Simulation summary

compound, space group, system, functional, phonon-limited basal-plane resistivity at 300 K [μΩ cm], c-axis electron-phonon resistivity at 300 K [μΩ cm], e-ph coupling constant, electronic MFP λe (T = 300 K) [nm], measured
gamma-titanium monoaluminide, "P4/mmm, no. 123", -, r²SCAN, 14.52, 26.47, 0.386, 6.096, TiAl (phase not stated): resistivity = 48.5 μΩ cm (fused sample)
tetragonal ordered Hf0.5Ti0.5N, "P4/nmm, no. 129", 2:2 superlattice, GGA-PBEsol, 23.93, 29.09, 1.018, 3.393, -
hcp zinc metal, "P63/mmc, no. 194", at 10 GPa, GGA-PBEsol, 5.744, 4.371, 0.284, 21.91, "Zn (P63/mmc) at ambient pressure: electron–phonon coupling constant = 0.38 (by McMillan's formula, from Tc and Debye temperature, mu* = 0.1); Zn (hexagonal, P63/mmc) at ambient pressure: resistivity = 5.83 μΩ cm (in the basal plane), resistivity = 6.1 μΩ cm (single crystal, along c, 298 K)"
blue gold (AuIn2), -, -2% equibiaxial strain in (001), r²SCAN, 7.344, 6.752, 0.386, 16.45, "unstrained AuIn2 (Fm-3m): resistivity = 6.3 μΩ cm (273 K), resistivity = 8 μΩ cm (295 K, quoted from Jan et al.)"